- ZnCdSi₂P₄ in #82: HSE average volume per atom 20 Å³/atom
- monoclinic WCoSr₂O₆: r²SCAN+U average volume per atom 12 Å³/atom; vs lab value: volume 12.39 Å³/atom (diffraction)
- spinel Al₂HgS₄: r²SCAN average volume per atom 20 Å³/atom; vs lab value: Al2HgS4 (I-4): volume 22.07 Å³/atom (diffraction)
- LiGaSnSe₄ (lithium gallium tin selenide) in #82: r²SCAN+rVV10 average volume per atom 26 Å³/atom
- LiLaNi in Pnma: r²SCAN average volume per atom 20 Å³/atom
- MgAgAs-type PtTiGe: HSE average volume per atom 17 Å³/atom
- RaMn₂Sb₂ (radium manganese antimonide) in #164: r²SCAN average volume per atom 32 Å³/atom
- orthorhombic BeSiN₂ in #33: r²SCAN average volume per atom 8 Å³/atom; vs lab value: volume 8.36 Å³/atom (diffraction)
- intermetallic Hf₃NbCo₈ in #160: r²SCAN average volume per atom 13 Å³/atom
- Mg₂Ta₂O₇ (magnesium tantalum oxide) in #14: r²SCAN average volume per atom 11 Å³/atom
- Ga₈O₁₈B₄ in #8: r²SCAN average volume per atom 11 Å³/atom
- intermetallic Ti₂Ag in #139: r²SCAN average volume per atom 17 Å³/atom
- intermetallic LaRhAl in #62: r²SCAN average volume per atom 21 Å³/atom
- tetragonal PdO: r²SCAN+rVV10 average volume per atom 12 Å³/atom; vs lab value: volume 12.23 Å³/atom (diffraction)
- RbZnScTe₃ (rubidium zinc scandium telluride) in #63: r²SCAN+rVV10 average volume per atom 32 Å³/atom
- NaAgAl₂Se₄ (sodium silver aluminum selenide) in #82: r²SCAN average volume per atom 25 Å³/atom
- MgTi4Co5 in P4/mmm: r²SCAN average volume per atom 13 Å³/atom
- intermetallic Mn₂TiGa in #123: r²SCAN average volume per atom 14 Å³/atom
- Dy₃NiSi₂ (dysprosium nickel silicide) in #62: r²SCAN average volume per atom 22 Å³/atom
- Fe4Co in I4/m: r²SCAN average volume per atom 12 Å³/atom
- Cs3Au in Cmcm: optB86b-vdW average volume per atom 60 Å³/atom
- chalcopyrite CdSiAs₂: HSE06+D3 average volume per atom 23 Å³/atom
- (CH₆N₃)(N₃O₄) in #2: r²SCAN+rVV10 average volume per atom 9 Å³/atom; vs lab value: volume 9.70 Å³/atom (diffraction)
- Co₄AlGe₃ (cobalt aluminum germanide) in #146: r²SCAN average volume per atom 12 Å³/atom
- ZrTiSi2 in Pmc21: r²SCAN average volume per atom 16 Å³/atom
- MgBF₅ in #15: r²SCAN average volume per atom 12 Å³/atom
- CdBeS₂ (cadmium beryllium sulfide) in #33: r²SCAN+rVV10 average volume per atom 19 Å³/atom
- Ca₃Pd₄P₄ (calcium palladium phosphide) in #71: r²SCAN average volume per atom 17 Å³/atom
- InMg₂SbN₄ in #31: r²SCAN average volume per atom 14 Å³/atom
- SrZnSnSe₄ (strontium zinc tin selenide) in #23: r²SCAN+rVV10 average volume per atom 28 Å³/atom
- intermetallic ScTi₂Co₃ in #123: GGA-PBEsol average volume per atom 13 Å³/atom
- Li₆MoN₄ (lithium molybdenum nitride) in #137: r²SCAN+rVV10 average volume per atom 10 Å³/atom